NiCu5Sn2 (space group Amm2); MACE-MPA-0 (machine-learned potential) (remark: without LO-TO splitting); highest zone-center phonon frequency: 200 cm⁻¹
LaMnNbO6 (space group P312); GGA-PBEsol; bulk modulus: 151 GPa
LuCu4Ga (space group Cmmm); PET-OMAD-S (machine-learned potential); volume: 14.4 Å³ per atom
Cs2PbBrI3 (space group Immm); GGA-PBEsol; mean electron effective mass: 0.20 electron masses
MgYSn2 (space group P4/mmm); rVV10; density of states within about 0.2 eV of the Fermi level: 0.480 states/eV per atom; mean Fermi velocity: 7.010 10⁵ m/s
Na2SnGeBr6 (space group R3); r²SCAN (remark: doubtful: this method may have relaxed the cell to another structure than the given one); calculated smallest direct gap: 3.204 eV
YLuCo4Ge4 (space group Cmmm); DFT-LDA; density of states within about 0.4 eV of the Fermi level: 0.676 states/eV per atom
LaZrSbO6 (space group P312); HSE; calculated band gap: 5.06 eV
TaIrRhZn (space group I-4m2); DFT-LDA; formation energy: -0.58 eV per atom
Tl3FBr2 (space group Immm); r²SCAN; density: 7.024 g/cm³; mean distance to the nearest neighbour: 3.018 Å; lattice constant a: 4.318 Å; lattice constant b: 6.395 Å; lattice constant c: 13.56 Å; mean distance from the F site to its 6 nearest neighbours: 2.926 Å
Nb3Mo2 (space group Fmmm); r²SCAN; volume: 16.9 Å³ per atom
Ca2TeF2 (space group I4/mmm); GGA-PBEsol; bulk modulus: 59 GPa
AuInSn2 (space group P4/mmm); vdW-DF2 (remark: doubtful); density of states within about 0.2 eV of the Fermi level: 0.569 states/eV per atom; mean Fermi velocity: 6.565 10⁵ m/s
CdHg2Zn2S5 (space group R3m); r²SCAN; volume: 23.2 Å³ per atom
PdSe2 (space group Pa-3), at 4 GPa; PET-OMAD-S (machine-learned potential) (remark: without LO-TO splitting); highest zone-center phonon frequency: 199 cm⁻¹ [experiment: PdSe2 (orthorhombic puckered pentagonal layered, Pbca) at ambient pressure: highest zone-centre phonon = 271.5 cm⁻¹ (300 K, Raman)]
NiPt3Cu8 (space group P-3m1); GGA-PBEsol; volume: 12.4 Å³ per atom
FeCu4S4 (space group I-42m), +2% uniaxial strain along [001]; PBEsol+DMFT; largest lasting moment of a d shell in the paramagnet: 2.817 μB; largest instantaneous moment of a d shell: 3.018 μB
Zr2RuIn (space group P4/mmm); vdW-DF2 (remark: without LO-TO splitting); highest zone-center phonon frequency: 185 cm⁻¹
herzenbergite (stannous sulfide), -3.6% biaxial strain in the (010) plane; GGA-PBEsol (remark: doubtful: it relaxed to a cell whose proportions differ from the given one's by over 8%); calculated smallest direct gap: 0.514 eV [experiment: unstrained SnS (orthorhombic, Pnma): smallest direct gap = 1.3 eV (bulk)]
RuPt5 (space group Cmmm); r²SCAN; volume: 15.0 Å³ per atom
Cs3H2F (space group Immm); HSE; calculated smallest direct gap: 3.827 eV
ZrTiC (space group P-62m); PET-OMat-S (machine-learned potential); formation energy: -0.31 eV per atom
Pd3Cu2Ge (space group Cmmm), -3% uniaxial strain along [010], other dimensions held; GGA-PBEsol; density of states within about 0.2 eV of the Fermi level: 0.249 states/eV per atom; energy relative to the unstrained cell: 9.940 meV/atom; uniaxial stress, positive in tension: -8.255 GPa
Ba2Ag2O3 (space group C2/m); AK13 (remark: doubtful); hole mass (harmonic mean over directions): 2.131 m_e